Simulation summary

Within GGA-PBEsol, Ge5 P8 Si1 (space group No. 9) is found to have a softest optical mode frequency at q = 0 (negative if unstable) of 53.94 cm^-1. Cu1 In4 Ni2 (space group No. 139) was studied in GGA-PBEsol, where its formation enthalpy equals -0.05 eV per atom. YGa4ScN6 (space group P3m1) was studied in HSE, where its computed direct gap Eg,dir equals 3.053 eV and its direction-averaged hole mass mh (harmonic mean) equals 0.656 m_e. Ga2 La2 O2 S1 Se3 (space group No. 26) was studied in HSE, where its volume per atom equals 19.9 Å³/atom. In4NPSb2 (space group I-4) was studied in PET-OMat-S (machine-learned potential), where its Hill-averaged shear modulus GH equals 25.30 GPa, its isotropic Young's modulus in the Voigt–Reuss–Hill (VRH) scheme equals 65.47 GPa, its stiffness matrix element C11 equals 77.70 GPa, its stiffness matrix element C12 equals 41.76 GPa, its stiffness matrix element C13 equals 41.66 GPa and its stiffness matrix element C33 equals 71.82 GPa. Within r²SCAN, WMoRu2 (space group P4/mmm) (remark: without LO-TO splitting) is found to have a highest-frequency Γ mode without LO–TO splitting of 218 cm^-1. Within HISS, Cu1 Zn2 Zr3 (space group No. 123) is found to have a D(E) averaged from about 0.2 eV below to about 0.2 eV above EF of 0.693 states/eV per atom. Experiment gives As1 In1 (F-43m) a volume of 27.79 Å³/atom (diffraction). As1 In1 (space group No. 136) was studied in r²SCAN, where its volume per atom equals 30.0 Å³/atom.